Computed values

Task: estimate the CHGNet 0.3.0+D3(BJ) (machine-learned potential) result for In3Ga3Sb2P4 (space group Cm) (+1.6% biaxial strain in the (001) plane) (remark: without LO-TO splitting).
Answer: maximum zone-center phonon frequency (no LO-TO splitting) 267 cm^-1

Q: What does HSE06 give for AlIn3N2PAs (space group P1) (-3% uniaxial strain along [001], other dimensions held)?
A: The avg. NN distance rNN is 2.120 angstrom, the shortest In nearest-neighbour distance is 2.168 angstrom and the distance from In to its farthest first-shell neighbor is 2.196 angstrom.

Task: estimate the r2SCAN result for Cd2Mg2Se5Zn (space group Imm2, no. 44).
Answer: ρ_calc 4.595 g/cm^3, avg. NN distance rNN 2.543 angstrom, lattice parameter a 4.210 angstrom, b-axis lattice constant 21.18 angstrom, lattice parameter c 5.946 angstrom and average nearest-neighbor distance at the 4-coordinate Zn site 2.486 angstrom

Q: What does HSE06 give for AsBGa3PSb2 (space group Pm, no. 6)?
A: The atomic volume is 22.2 A^3/atom.

Task: estimate the PBEsol result for Sb2Sc3Te (space group Immm, no. 71) (remark: doubtful: it relaxed to a cell whose proportions differ from the given one's by over 8%).
Answer: theoretical energy band gap 0.00 eV

Task: estimate the LDA result for AsBr2ClSr3 (space group P4/mmm, no. 123).
Answer: effective mass of electrons 0.32 m_0

Q: What does PBEsol give for wurtzite MgTe (under biaxial strain of +1.5% in the (0001) plane)?
A: The atomic volume is 33.9 A^3/atom.
Experiment gives unstrained MgTe (P63mc) a volume of 33.00 Å³/atom (diffraction).

Task: estimate the r2SCAN result for F2Sr2Te2Zn (space group P-4m2, no. 115) (under biaxial strain of +2.4% in the (100) plane).
Answer: atomic volume 24.9 A^3/atom